Computed values

Task: estimate the WC result for the anti-K2NiF4-type Ca4As2O(100) surface (d_slab = 6.7 Å) (remark: doubtful: it includes the strain energy of another functional's geometry).
Answer: E_surf 1.1 J m⁻²

Task: estimate the PET-OMAD-S (machine-learned potential) result for h-scandium mononitride.
Answer: volume per atom 13 Å3/atom
Experiment gives ScN (Fm-3m) a volume of 11.39 Å³/atom (diffraction).

Task: estimate the WC result for Ga substituting for Sn in Li2ZnSnS4 in I-4 (1 in 4).
Answer: computed widest DOS gap near the Fermi level E_F 2.064 eV and computed energy gap between occupied and unoccupied states 0.000 eV
As measured, undoped Li2ZnSnS4 (phase not stated) has a band gap of 2.87 eV.

Q: What does PBEsol give for ordered Ta0.5Nb0.5Te4 in No. 89 (remark: doubtful: the k-mesh, or the interpolation on it, may be too coarse)?
A: The ω_max(Γ) of the simulation cell is 221.0 cm^-1.